Calculated properties

Task: estimate the DFT-r2SCAN result for Pd2Si (palladium silicide) (Fm-3m).
Answer: volume 15.4 Å³/atom
Experiment gives Pd2Si (P-62m) a volume of 13.94 Å³/atom (diffraction).

Task: estimate the SevenNet-l3i5+D3(BJ) (machine-learned potential) result for Na3LiBrCl3 (R3m).
Answer: volume 27.3 Å³/atom

Q: What does rSCAN give for Ga3AlP4 (Amm2) (under 1.5 GPa)?
A: The volume is 20.2 Å³/atom.

Task: estimate the PET-MAD-S 1.6 (machine-learned potential) result for SnZn2Te3 (I4/mmm).
Answer: volume 26.4 Å³/atom

Task: estimate the PET-MAD-S 1.6 (machine-learned potential) result for Cd4SSe3 (Pmmm).
Answer: volume 22.2 Å³/atom

Q: What does PBE+D3 give for Cs2BiSbO4 (C2) (C2 order with 33% unlike pairs)?
A: The volume is 25.3 Å³/atom.

Task: estimate the SevenNet-l3i5 (machine-learned potential) result for Mn3AlC (Pm-3m) (under 10 GPa).
Answer: volume 10.6 Å³/atom

Q: What does DFT-PBEsol give for ScCuOTe (Pmm2) (+2% biaxial strain in the (001) plane)?
A: The volume is 18.1 Å³/atom.

Q: What does DFT-PBE give for WAl2 (I41/amd) (under 4 GPa)?
A: The volume is 14.9 Å³/atom.

Q: What does DFT (LDA) give for K3HI2 (P4/mmm)?
A: The volume is 38.3 Å³/atom.

Task: estimate the MACE-MPA-0 (machine-learned potential) result for La3NaAu2O6 (C2/m).
Answer: volume 19.8 Å³/atom

Q: What does PET-OMat-S (machine-learned potential) give for Nd2V2O7 (Fd-3m) (ε_biax = +3% in the (001) plane)?
A: The volume is 13.0 Å³/atom.

Task: estimate the DFT-PBEsol result for BaSnNb2O6 (P4/mmm) (under 10 GPa).
Answer: volume 12.6 Å³/atom

Task: estimate the DFT-PBEsol result for AgInTe2 (silver indium telluride) (R-3m).
Answer: volume 26.0 Å³/atom
Measurements on AgInTe2 (I-42d) find a volume of 33.02 Å³/atom (diffraction).

Task: estimate the PET-MAD-S 1.6 (machine-learned potential) result for HfZrSe4 (R-3m).
Answer: volume 22.3 Å³/atom

Task: estimate the DFT-PBEsol result for CoNi3Ge2Si2 (P4mm) (uniaxial strain ε = +0.8% along [001]).
Answer: volume 12.0 Å³/atom